Computed values

Crystal, Space group, Case, Functional, Remark, Result, measured
rhombohedral NaTa3Ir3CuSn2Sb2, R3m, temperature: 300, DFT-HSE06, -, "largest principal value of the lattice thermal conductivity tensor at 300 K (HSE06, phonon BTE) 9.43 W m⁻¹ K⁻¹; κL,avg (300 K, isotopically pure, BTE, HSE06) 7.25 W m⁻¹ K⁻¹; proportion of heat-carrying phonon scattering due to 4-phonon interactions at 300 K (Peierls-Boltzmann equation, HSE06 hybrid functional) 4.0 %; κ-weighted median phonon MFP (HSE06, BTE, 300 K) 35.4 nm; lattice contribution to the a-axis thermal conductivity at 300 K (HSE06 + BTE) 9.43 W m⁻¹ K⁻¹; lattice contribution to the thermal conductivity along b at 300 K (Boltzmann transport, HSE06 hybrid functional) 9.43 W m⁻¹ K⁻¹", -
orthorhombic rubidium copper sulfide RbCuS2, Cmcm, -, DFT-r2SCAN, -, D_calc 2.87 g/cm^3; energy above the lowest-energy combination of other phases 65 meV/atom; cohesion energy 3.32 eV atom⁻¹, -
orthorhombic platinum bromide PtBr2, Pnnm, -, DFT-HSE06, -, calculated Eg (direct) 2.87 eV, -
rhombohedral GeTe, R-3m, -, r2SCAN+rVV10, -, heat of formation -0.07 eV atom⁻¹, "GeTe (R3m): formation enthalpy -49.5 kJ/mol (powder, 298 K)"
cubic Rb2Ba2Mg7Ga4F24, Fd-3m, -, DFT-PBEsol, -, fully quasi-harmonic average linear thermal expansivity at 300 K using the PBEsol functional 25.6 10⁻⁶/K; PBEsol share of the thermal expansion from γ > 0 modes offset by γ < 0 modes at 300 K 0.00 %, -
LaCu2BS4, P3121, temperature: 300, DFT-r2SCAN, -, "r2SCAN-BTE phonon thermal conductivity at 300 K, maximised over all directions 3.72 W m⁻¹ K⁻¹; average LTC at 300 K excluding isotope scattering, from r2SCAN Boltzmann transport calculations 3.59 W m⁻¹ K⁻¹; four-phonon contribution to the total scattering rate of heat-carrying phonons at 300 K (BTE, r2SCAN) 5.2 %; phonon mean free path at 50% cumulative lattice thermal conductivity at 300 K (BTE, r2SCAN) 86.1 nm; r2SCAN phonon thermal conductivity in the a direction at 300 K from Boltzmann transport theory 3.72 W m⁻¹ K⁻¹; BTE-calculated b-direction phonon thermal conductivity κph at 300 K in r2SCAN 3.72 W m⁻¹ K⁻¹", -
chalcopyrite BeSiN2, -, "temperature: 300, grain: 2", DFT-r2SCAN, -, "r2SCAN-BTE phonon thermal conductivity at 300 K, maximised over all directions 204.78 W m⁻¹ K⁻¹; average LTC at 300 K excluding isotope scattering, from r2SCAN Boltzmann transport calculations 187.16 W m⁻¹ K⁻¹; four-phonon contribution to the total scattering rate of heat-carrying phonons at 300 K (BTE, r2SCAN) 2.1 %; phonon mean free path at 50% cumulative lattice thermal conductivity at 300 K (BTE, r2SCAN) 179.9 nm; r2SCAN phonon thermal conductivity in the a direction at 300 K from Boltzmann transport theory 166.27 W m⁻¹ K⁻¹; BTE-calculated b-direction phonon thermal conductivity κph at 300 K in r2SCAN 166.27 W m⁻¹ K⁻¹", -
cubic Nb6IrAl intermetallic, Pm-3, (210) face, DFT-r2SCAN, -, work function φ 4.12 eV, -
rhombohedral CdInAsS, R3m, -, "strained cells' levels (r2SCAN, without spin-orbit coupling)", -, electron deformation potential 5.1 eV, -
monoclinic TaSiO4, C2/m, -, r2SCAN with independent particles and G0W0's gap, -, ε∞ (IPA) 5.39; theoretical maximum solar cell efficiency for a film 500 nm thick 11.7 %; absorption coefficient at 589 nm 2.75 per μm, -
rhombohedral HgIn4P4S, R3m, -, DD-r2SCANH with spin-orbit coupling, -, calculated band gap 1.24 eV, -
pyrochlore Tl2Ru2O7, -, -, DFT-r2SCAN, the magnetic order is undecided, magnetization M 0.00 μ_B/atom, -
cubic Zr6Ta2Ir5Ag3Sn6Ge2, I-43m, -, HSEsol, -, calculated Eg^SOC 1.03 eV; energy above the lowest-energy combination of other phases 71 meV/atom, -
trigonal silver beryllium aluminum oxide AgBe3AlO5, P-3m1, temperature: 300, Boltzmann equation in r2SCAN, -, "κl,avg (300 K, phonon BTE, r2SCAN) 62.87 W m⁻¹ K⁻¹; lowest directional κL at 300 K (r2SCAN) 15.46 W m⁻¹ K⁻¹; maximum-to-minimum directional phonon thermal conductivity ratio at 300 K from the r²SCAN functional 5.6; average frequency-normalised phonon broadening at 300 K at the r2SCAN level 0.5 %; wave-like tunneling fraction of the lattice thermal conductivity at 300 K from the Boltzmann transport equation with r2SCAN 0.72 %", -
tetragonal thallium indium selenide TlInSe2, I4/mcm, -, perturbation theory (r2SCAN), -, optical dielectric constant (AMSET input) 8.4, -
trigonal magnesium vanadium oxide Mg2VO3, P-3m1, -, Boltzmann equation in r2SCAN+U, without scattering by spins, "κL,max/κL,min at 300 K from the r²SCAN+U phonon BTE 1.38; lattice thermal conductivity along the least conductive direction at 300 K (BTE, r2SCAN+U) 22.47 W m⁻¹ K⁻¹; directionally averaged κL at 300 K (BTE, r2SCAN+U) 28.18 W m⁻¹ K⁻¹; average κ_lat (r2SCAN+U, 300 K, grain size 20 nm) 11.8 W m⁻¹ K⁻¹", -
rhombohedral CdZnGe2O6, R3, "temperature: 300, bands: hse06, carriers: electrons, doping: 19", derived from HSE06 and from r2SCAN's bands fitted to HSE06's (with spin-orbit coupling), -, calculated Eg^SOC 3.19 eV, -
hexagonal HoGa2 intermetallic, P6/mmm, element: Ga, "r2SCAN, harmonic", -, 1D u_rms(Ga) at 298 K (r2SCAN) 0.105 Å, -
rhombohedral ZnAs2Cl2, R-3m, -, rev-vdW-DF2, -, D_calc 4.00 g/cm^3; energy above the lowest-energy combination of other phases 41 meV/atom, -
orthorhombic LiFe2GaRh2O8, P2_12_12_1, (010) face, r2SCAN+U, -, work function φ 5.04 eV, -
Zr3NbNi2, Fd-3m, spin-orbit: if heavy, anisotropic Eliashberg theory in r2SCAN, -, "superconducting transition temperature from anisotropic Eliashberg theory in r2SCAN, including any correction for spin-orbit coupling 11.9 K", -
BaCuO2, Cmcm, -, r2SCAN+U, -, heat of formation -1.90 eV atom⁻¹, -
orthorhombic lead copper scandium sulfide PbCuScS3, Cmcm, "temperature: 900, bands: hse06, carriers: electrons, doping: 19", phonons at Γ and the response to a field (r2SCAN), -, effective polar phonon energy 21 meV, -
SrInGaO4, Pnma, -, DFT-r2SCAN, -, ε∞ (polaron model input) 4.15; ε_static (polaron model input) 14.2; saturation velocity (textbook estimate) 1.68 10⁵ m/s, -
orthorhombic yttrium tungsten nitride YWN3, Pbcn, temperature: 300, "Boltzmann equation in PET-MAD, on a structure that the potential relaxed and DFT didn't", -, "proportion of lattice thermal conductivity due to interband phonon tunnelling at 300 K (Boltzmann transport, machine-learned interatomic potential) 6.64 %; Γ_4ph/Γ_total of heat-carrying modes (300 K, BTE, ML potential) 5.9 %; Λ50 at 300 K (phonon BTE, MLIP) 39.0 nm; phonon thermal conductivity along a at 300 K from the BTE with MLIP force constants 3.74 W m⁻¹ K⁻¹; phononic thermal conductivity κph parallel to the crystallographic b axis at 300 K from the BTE with a machine learning potential (MLP) 3.30 W m⁻¹ K⁻¹; κph ∥ c (300 K, BTE, ML potential) 7.59 W m⁻¹ K⁻¹", -
delafossite CuFeO2, -, -, r2SCAN+U with independent particles and r2SCAN+U's gap, -, ε∞ (IPA) 8.00; absorption coefficient at 589 nm 12.37 per μm; theoretical maximum solar cell efficiency for a film 30 nm thick 12.2 %, -
tetragonal magnesium zinc tin antimonide Mg5ZnSn6Sb12, I-4, (100) face, DFT-r2SCAN, -, specific surface energy 0.68 J/m², -
monoclinic scandium titanium nitride Sc3TiN3, Cm, -, DFT-PBEsol, -, D_calc 4.33 g/cm^3; energy above the lowest-energy combination of other phases 41 meV/atom; DOS at the Fermi level 0.41 per eV per atom, -
cubic hafnium tantalum nitride Hf3TaN4, Pm-3m, -, DFT-r2SCAN, -, cell volume per atom 11.3 Å3/atom, -
hexagonal La3TiBi5 intermetallic, P6_3/mcm, -, DFT-r2SCAN, -, cell volume per atom 30.1 Å3/atom, "volume 29.26 Å³/atom (293 K, diffraction)"
tetragonal Ti2V2W3Zn intermetallic, P4mm, -, DFT-r2SCAN, -, magnetization M 0.00 μ_B/atom, -
α-SnS, -, "wavelength: 580, thickness: 500, diameter: 5, bias: 0, gap: HSE06, bands: semilocal", "HSE06, with r2SCAN's spin-orbit correction", -, calculated band gap energy Eg of the photodiode material 1.34 eV, -